Task: estimate the DFT-PBE result for Ta₄Ag in I4/mmm (at the lattice parameters of W₄Ag).
Answer: DOS near EF (about ±0.2 eV) 0.976 states/eV per atom

Q: What does PET-OMat-S (machine-learned potential) give for CoPd2Ni in Pmm2?
A: The V/N is 13.2 A^3/atom.

Q: What does DFT-PBEsol give for an atomically thin sheet of ZrSnS₄ (in-plane uniaxial ε = +1.5%, ⊥ shortest lattice translation)?
A: The in-plane lateral strain is -0.261 %.

Q: What does SevenNet-0 (machine-learned potential) give for InSc3O6 in R3?
A: The bulk elastic modulus is 164 GPa.

Q: What does PBE0@PBE give for RbLiH2O2 in Pm?
A: The computed minimum vertical band gap is 5.512 eV.

Q: What does DFT-PBEsol give for CaAu₂O₄ in I4₁/a?
A: The ΔHf is -1.08 eV atom⁻¹.

Q: What does DFT (r2SCAN) give for an atomically thin sheet of TaWS₄?
A: The DOS near EF (about ±0.2 eV) is 0.369 states/eV per atom.

Task: estimate the DFT-PBE result for TlInAs₂ in P4/mmm.
Answer: DOS near EF (about ±0.2 eV) 0.408 states/eV per atom and avg. Fermi velocity vF 7.905 10⁵ m/s

Task: estimate the SevenNet-l3i5+D3(BJ) (machine-learned potential) result for In₄TeSe₂S in P3m1.
Answer: ΔHf -0.45 eV atom⁻¹

Q: What does DFT (r2SCAN) give for BaCaHf₂O₆ in P4/mmm?
A: The bulk elastic modulus is 173 GPa.

Q: What does SCAN give for FeCo₄ in C2/m?
A: The computed band-gap energy is 0.00 eV.

Task: estimate the vdW-DF-cx result for Pb₂ZrTiO₆ (PZT 50/50) in I4mm.
Answer: ΔHf -2.72 eV atom⁻¹

Q: What does PET-OMat-S (machine-learned potential) give for an atomically thin sheet of ZrSSe?
A: The in-plane ⟨Y2D⟩ is 64.33 N/m.

Q: What does r2SCAN+rVV10 give for InGaS2 in P63mc (remark: without LO-TO splitting)?
A: The maximum zone-center phonon frequency (no LO-TO splitting) is 331 cm⁻¹.

Task: estimate the DFT-PBEsol result for CdMg₃O₄ in Pm.
Answer: V/N 12.9 A^3/atom

Task: estimate the DFT-PBEsol result for L12 ScAl3 in Pm-3m.
Answer: V/N 16.9 A^3/atom

Task: estimate the DFT (r2SCAN) result for IrTe₂ (iridium ditelluride) in C2/m.
Answer: V/N 24.3 A^3/atom
Experimentally, IrTe2 (C2) has a volume of 23.77 Å³/atom (100 K, diffraction).

Q: What does DFT-PBEsol give for RuCoSi4 in R-3m (at 8 GPa)?
A: The volumetric change is -3.850 %.

Task: estimate the SevenNet-0 (machine-learned potential) result for Sc₂InBN₄ in P4/mmm.
Answer: bulk elastic modulus 132 GPa

Task: estimate the rigid-ion Morse (force field) result for Mg3ZnO4 in Pm-3m.
Answer: E − E(C2/m) 1.40 meV per atom

Task: estimate the DFT (LDA) result for WMoS₃O in P1 (remark: doubtful: the cells may differ in a second way, such as a distortion that only some of them made, so their differences needn't come from the stated change).
Answer: DOS near EF (about ±0.4 eV) 0.341 states/eV per atom

Task: estimate the DFT-PBE result for LaCr2BO6 in R32 (+2.25% shear strain between [1-100] and [0001]).
Answer: avg. NN distance rNN 1.744 angstrom, minimum first-shell coordination distance d_min of B 1.443 angstrom and d_max from B to its first coordination shell 1.448 angstrom

Task: estimate the EAM (force field) result for PtAu in P4/mmm (biaxially strained by -0.5% in the (110) plane) (remark: without LO-TO splitting).
Answer: maximum zone-center phonon frequency (no LO-TO splitting) 144 cm⁻¹

Q: What does PET-OMat-S+D3(BJ) (machine-learned potential) give for AlBP2 in P3m1?
A: The ΔHf is -0.23 eV atom⁻¹.

Q: What does AM05 give for La₂CoIn₈ in P4/mmm?
A: The DOS near EF (about ±0.4 eV) is 0.497 states/eV per atom.

Q: What does DFT-PBEsol give for MgZnSiGeO₆ in R3 (biaxially strained by -3% in the (0001) plane) (remark: doubtful)?
A: The harmonic mean of the directional hole effective masses is 1.742 m0.

Task: estimate the DFT-PBE result for Ba₂Pd₄PAs₃ in P4mm (biaxially strained by -1% in the (110) plane).
Answer: V/N 22.2 A^3/atom

Task: estimate the DFT-PBE result for In₅P₃As₂ in R3m.
Answer: V/N 27.7 A^3/atom

Q: What does DFT-PBE give for hafnium nickel tin half-Heusler (-1.5% uniaxial strain parallel to [111])?
A: The unit cell dimension a is 6.101 angstrom, the calculated density is 10.41 g cm⁻³, the avg. NN distance rNN is 2.614 angstrom, the minimum first-shell coordination distance d_min of Ni is 2.612 angstrom, the d_max from Ni to its first coordination shell is 2.652 angstrom and the mean strain normal to the load axis is 0.396 %.
In experiments on unstrained HfNiSn (AgAsMg type, F-43m), the density is 10.5 g/cm³ (powder, X-ray density). In experiments on unstrained HfNiSn (F-43m), a = 6.076 Å (laboratory powder XRD).

Q: What does MACE-MPA-0 (machine-learned potential) give for Na2CdSe2O6 in R-3m?
A: The C11 is 72.90 GPa, the C12 is 45.51 GPa, the C13 is 10.75 GPa, the C33 is 45.86 GPa and the C44 is -47.36 GPa.

Q: What does rev-vdW-DF2 give for CdI2-type iron(II) bromide?
A: The ΔHf is -0.64 eV atom⁻¹.
Measurements on FeBr2 (P-3m1) find a formation enthalpy of -249.8 kJ/mol (298 K).

Q: What does optB88-vdW give for FeNiF4 in Cmmm?
A: The largest local magnetic moment (spin contribution) is 3.689 Bohr magnetons.